Simulation summary

Zr2N2Se (P63/mmc, No. 194); HSE; calculated Eg^dir: 2.51 eV
NaCo2AuO4 (P-6m2, No. 187); r²SCAN+U; D_calc: 8.20 g/cm3; energy above the lowest-energy combination of other phases: 6 meV/atom
Li4SrP2 (R-3m); HSE; net magnetic moment μ: 0.00 μB/atom
potassium tellurite (R3, No. 146); r²SCAN+rVV10; atomic volume: 20.2 Å³ per atom [measured: K2TeO3 (P-3): volume 20.11 Å³/atom (diffraction)]
KP8 (P1, No. 1); HSE; calculated E_gap: 2.22 eV
Ho(IO3)3 (R-3, No. 148); r²SCAN+D4; D_calc: 5.60 g/cm3; energy above the lowest-energy combination of other phases: 23 meV/atom [measured: Ho(IO3)3 (phase not stated): density 5.92 g/cm³ (calculated X-ray density)]
D03 TbMg3; r²SCAN (remark: 4f moments left out); net magnetic moment μ: 0.00 μB/atom
Pt2H (P-6m2); r²SCAN+rVV10; atomic volume: 12.2 Å³ per atom
LaTc2Ga2C (P4/mmm, No. 123); r²SCAN; D_calc: 8.21 g/cm3; electronic DOS g(EF): 0.519 per eV per atom
niobyl phosphate (C2/c, No. 15); r²SCAN; formation energy per atom: -2.67 eV per atom
BaCo2O4 (P21/m, No. 11); r²SCAN+U; formation energy per atom: -1.77 eV per atom
Mg2ZnAsP (P2/m); HSE; calculated Eg^dir: 1.49 eV